GGA-PBE predicts that monoclinic MoTa₂VO₈ (space group #8) ((001)-plane biaxial strain: -1%) has a highest spin magnetic moment among all atomic sites of 1.530 μ_B, a strain energy E_s of 1.872 meV per atom and a half-trace of the in-plane stress tensor (compression negative) of -2.509 GPa.
PET-MAD-S 1.6 (machine-learned potential) predicts that orthorhombic Sr₂ZrNbO₆ (space group #25) (external pressure of 6 GPa) has an average volume per atom of 13 Å³/atom.
GGA-PBE predicts that rhombohedral BiAlO₃ (space group #160) has a crystal density of 8.139 g/cm3, a mean nearest-neighbour distance of 1.958 angstrom, a cell parameter a of 5.427 angstrom, a c lattice constant of 6.814 angstrom and an Al-site bond length averaged over the 6 nearest neighbours of 1.943 angstrom. When BiAlO3 (perovskite, R3c) is measured, the density is 8.201 g/cm³ (from unit-cell volume).
r²SCAN predicts that hexagonal ordered Ta₀.₅Nb₀.₅P (space group #187) has an average volume per atom of 16 Å³/atom.
PBE+D3(BJ) predicts that hexagonal ordered InSe₀.₅S₀.₅ (space group #187) has a cell parameter a of 3.946 angstrom, a c lattice constant of 16.28 angstrom, a crystal density of 5.154 g/cm3 and a mean nearest-neighbour distance of 2.592 angstrom.
GGA-PBEsol gives rhombohedral ordered In₁.₅Al₀.₅O₃ (space group #146) ((0001)-plane biaxial strain: -1.6%) a strain energy E_s of 7.333 meV per atom and a half-trace of the in-plane stress tensor (compression negative) of -6.174 GPa.
HSE06@PBE predicts that rhombohedral BaMgSe₂ (space group #166) (external pressure of 4 GPa) has a theoretical bandgap of 2.4 eV.
PET-OMat-S (machine-learned potential) gives rhombohedral Fe₂OS (space group #160) (remark: doubtful: it relaxed to a cell whose proportions differ from the given one's by over 8%; without LO-TO splitting) a top zone-centre optical mode of 343 cm⁻¹.
DFT-LDA gives hexagonal boron arsenide (space group #187) an average volume per atom of 18 Å³/atom. Experimentally, BAs (F-43m) has a volume of 13.63 Å³/atom (diffraction).
GGA-PBE predicts that orthorhombic CdInAlO₄ (space group #74) ((001)-plane biaxial strain: -1.2%) (remark: doubtful) has a hole effective mass (harmonic mean over directions) of 2.124 m0.
GGA-PBEsol gives orthorhombic MnCoB (space group #62) (at the lattice parameters of MnCoP) a magnetic moment per atom of 1.1 Bohr magnetons per atom.
r²SCAN gives cubic ordered Zr₀.₅Ti₀.₅Ir₂ (space group #216) (external pressure of 20 GPa) an average DOS within approximately ±0.2 eV of the Fermi level of 0.957 states/eV per atom.